HSE06 run on ScBiO4 (C2/c, No. 15) finished: volume = 11.9 Å3/atom
LDA run on TlMgInCl6 (P312, No. 149) finished: volume = 26.7 Å3/atom
MACE-MPA-0 (machine-learned potential) run on CN (Pnnm, No. 58), (010)-plane biaxial strain: +1.6% finished: volume = 6.4 Å3/atom
r²SCAN run on Ni2GaSi (P4/mmm, No. 123) finished: volume = 11.4 Å3/atom
HSE06+D3(BJ) run on PoSe2 (P-1, No. 2) finished: volume = 27.0 Å3/atom
MS0 run on kesterite Cu2CdGeS4 finished: volume = 19.9 Å3/atom [experimental value: Cu2CdGeS4 (Pmn21): volume 19.85 Å³/atom (diffraction)]
PBEsol run on ordered Ga0.6Al0.4As0.2Sb0.8 (R3m, No. 160) finished: volume = 27.6 Å3/atom
r²SCAN run on ordered Sn0.5Ge0.5S0.25Te0.75 (R3m, No. 160), (0001)-plane biaxial strain: +3% finished: volume = 29.3 Å3/atom
r²SCAN+SOC run on TaNb5S6 (P-31m, No. 162), (0001)-plane biaxial strain: +1% finished: volume = 15.7 Å3/atom
MACE-MPA-0 (machine-learned potential) run on ordered Ga0.5Al0.5N (R-3m, No. 166), ε_[0001] = +0.75%, uniaxial finished: volume = 9.1 Å3/atom
r²SCAN run on AgGaTe2 (I-42d, No. 122), (110)-plane biaxial strain: -3% finished: volume = 29.7 Å3/atom [experimental value: unstrained AgGaTe2 (I-42d): volume 29.51 Å³/atom (diffraction)]
PBEsol run on SrPd2Zn (R-3m) finished: volume = 21.1 Å3/atom
PET-OMAD-S (machine-learned potential) run on ordered Si0.5Ge0.5 (Fmmm, No. 69), (001)-plane biaxial strain: -1.5% finished: volume = 22.1 Å3/atom
LAK run on Sc2HfRu3Si3 (Amm2, No. 38) finished: volume = 15.8 Å3/atom
HSE06 run on TaNbGe (Fmmm, No. 69) finished: volume = 16.8 Å3/atom
rSCAN run on wurtzite GaP (P63mc, No. 186) finished: volume = 20.5 Å3/atom [experimental value: GaP (F-43m): volume 20.24 Å³/atom (diffraction)]
r²SCAN run on ordered Mg0.4Hg0.2Zn0.4Te (R3m, No. 160) finished: volume = 32.0 Å3/atom
rev-vdW-DF2 run on BaPdInSn (R3m) finished: volume = 30.1 Å3/atom
SevenNet-l3i5 (machine-learned potential) run on BaO2 (Cmcm), -2.4% uniaxial strain along [010] finished: volume = 21.5 Å3/atom [experimental value: unstrained BaO2 (I4/mmm): volume 16.52 Å³/atom (diffraction)]
HISS run on RuTiAl (I4mm, No. 107) finished: volume = 14.4 Å3/atom
PET-MAD-S 1.6 (machine-learned potential) run on ordered CaBr0.5Cl3.5 (P1, No. 1) finished: volume = 27.1 Å3/atom
PBEsol run on SiO2 (C2) finished: volume = 15.4 Å3/atom [experimental value: SiO2 (P3221): volume 12.56 Å³/atom (diffraction)]
r²SCAN run on Zr4C2SbP (P-6m2, No. 187) finished: volume = 16.9 Å3/atom
HSE06 run on kesterite Cu2ZnGeS4 finished: volume = 18.9 Å3/atom
r²SCAN run on ordered Mg0.5Cd0.5Se (P4/mmm, No. 123) finished: volume = 21.9 Å3/atom
TM run on ordered Mg0.8Cd0.2Te (I-4m2, No. 119) finished: volume = 33.4 Å3/atom
r²SCAN run on SrOF (C2/m, No. 12) finished: volume = 15.7 Å3/atom
PBEsol+D3(BJ) run on MgGa2SeSTe2 (P1) finished: volume = 26.1 Å3/atom
PBEsol run on LaCo4Al3 (R-3m) finished: volume = 14.1 Å3/atom
PBEsol run on RbLi2BiBr6 (R-3, No. 148) finished: volume = 34.1 Å3/atom
r²SCAN+D3(BJ) run on Ta5W (C2/m) finished: volume = 17.4 Å3/atom
HISS run on Ir2Si (P-62m, No. 189) finished: volume = 13.6 Å3/atom